With PBEsol, we obtain for MnFe2 in Fmmm a V/N of 10.7 Å3/atom. Calculations on GaAl6N7 in R3m, no. 160 with PBEsol yield a V/N of 10.6 Å3/atom. Calculations on MoAg in Pm-3m, no. 221 with r2SCAN yield a V/N of 16.4 Å3/atom. With PBEsol, we obtain for InGaScAlO6 in Cm, no. 8 a V/N of 11.3 Å3/atom. Calculations on LiGa in Fd-3m, no. 227 with PBEsol yield a V/N of 14.5 Å3/atom. Measurements on LiGa (Fd-3m) find a volume of 14.54 Å³/atom (diffraction). With MACE-MPA-0 (machine-learned potential), we obtain for natrite (Na2CO3) (-2.4% biaxial strain parallel to (001)) a V/N of 12.0 Å3/atom. Experiment gives unstrained Na2CO3 (C2/m) a volume of 11.39 Å³/atom (110 K, diffraction). With PBE, we obtain for Cd3In2GeO8 in Cm, no. 8 (+1.5% biaxial strain parallel to (001)) a V/N of 14.2 Å3/atom. With PBEsol, we obtain for Sc3GaN4 in Cmmm, no. 65 a V/N of 10.8 Å3/atom. With PBE, we obtain for MgCdCo4O6 in P3m1 (+1.5% biaxial strain in the (0001) plane) a V/N of 12.8 Å3/atom. Calculations on Sr2NI in R-3m with PBE yield a V/N of 27.6 Å3/atom. Experiment gives Sr2NI (R-3m) a volume of 26.83 Å³/atom (diffraction). Calculations on CaPbF4 in R-3m, no. 166 (+2% biaxial strain parallel to (0001)) with WC yield a V/N of 15.4 Å3/atom. Calculations on Sc6InN7 in R-3m, no. 166 (under an applied pressure of 6 GPa) with SevenNet-l3i5 (machine-learned potential) yield a V/N of 11.4 Å3/atom. With PBEsol, we obtain for TaSiC2 in P3m1, no. 156 (P3m1 configuration, 25% heteroatomic pairs) a V/N of 12.2 Å3/atom. Calculations on Sn2FeH6 in Fm-3m, no. 225 with MACE-MPA-0 (machine-learned potential) yield a V/N of 10.6 Å3/atom. Calculations on Sc5Al2N7 in R-3m, no. 166 (+1% biaxial strain parallel to (0001)) with PBE yield a V/N of 10.8 Å3/atom. Calculations on Sc6FeSb2 in P-62m, no. 189 (-2% biaxial strain parallel to (0001)) with PET-OMAD-S (machine-learned potential) yield a V/N of 20.7 Å3/atom. In the lab, unstrained Sc6FeSb2 (P-62m) shows a volume of 21.81 Å³/atom (diffraction).